DFT results

Crystal	Symmetry	Functional	Formation energy [eV per atom]	measured
Ac2MgGeO6	R32	HSE06	-2.9	-
CaNd₃Ru₄O₁₂	Pm	r2SCAN	-2.3	-
Sb(SO₄)F₃	P2₁3	r²SCAN+rVV10	-1.8	-
Mg4Ta6Mo6InGeC9	Cm	r2SCAN	-0.4	-
Ba₁₆LaCu₇TaTe₇O₄₈	Cmmm	r²SCAN+U	-2.3	-
Y₃BiS₆	C2/m	r²SCAN+rVV10	-1.8	-
Cs2HfI4Br2	P42/mnm	r²SCAN+rVV10	-1.6	-
Na₂MgSnS₄	P2/m	r²SCAN+rVV10	-1.2	-
CsY₂Ru₆Ge₄As₂	I4/mmm	r2SCAN	-0.6	-
CuFe₇Si₄O₁₆	Pc	r²SCAN+U	-2.1	-
PdGe	P4/nmm	PBEsol	-0.5	-
Y₂IrAg	Fm3̄m	r2SCAN	-0.6	-
beta-bismuth trioxide	-	r²SCAN+rVV10	-1.3	Bi2O3 (P21/c): formation enthalpy = -577 kJ/mol, or -1.196 eV/atom (298 K)
Pd₄InAl	Pmc2₁	r²SCAN+rVV10	-0.7	-
silver(I) selenate	Fddd	HSE06	-0.5	formation enthalpy = -420.5 kJ/mol, or -0.6226 eV/atom (298 K)
BeZrN2	P3m1	r2SCAN	-1.4	-
BiSb3Te6	R3m	r²SCAN+rVV10	-0.2	-
KMn₅Ge₃	I4/mmm	r2SCAN	-0.1	-
Na8Bi7SbO24	R3	HSE06	-1.2	-
Zn₃Ti₂O₇	Cmc2₁	r2SCAN	-2.4	-
TiO2	P-3m1	r2SCAN	-3.2	TiO2 (rutile, P42/mnm): formation enthalpy = -944 kJ/mol (298 K)
KInTe₂	R3̄m	r²SCAN+rVV10	-0.8	-
HfZr3TiTcSe12	P1	r²SCAN+rVV10	-1.3	-
Al7VO12	R3	r²SCAN+U	-3.3	-
Co₄Mn₃CrS₈	P4̄	r2SCAN	-0.8	-
MgInF₅	P1̄	r2SCAN	-3.2	-
copper(II) telluride	P3m1	r2SCAN	-0.1	CuTe (Pmmn): formation enthalpy = -23.19 kJ/mol, or -0.1202 eV/atom (powder, 298 K, high-speed emf)
V2O5	P4/nmm	r²SCAN+U+rVV10	-2.2	V2O5 (Pmmn): formation enthalpy = -1551 kJ/mol (powder, 298 K, standard enthalpy quoted from the CRC Handbook)
Ca₃Pd₂C₁₂	R3̄m	r2SCAN	-0.2	-
hexagonal indium(III) nitride	-	r²SCAN+rVV10	-0.2	formation enthalpy = -21 kJ/mol (wurtzite, 298 K)
BiZn₂Sb₃O₁₂	Cmm2	HSE06	-1.3	-
Li2Mg2Nb5Ir5Zn4Ga2	Imm2	r2SCAN	-0.5	-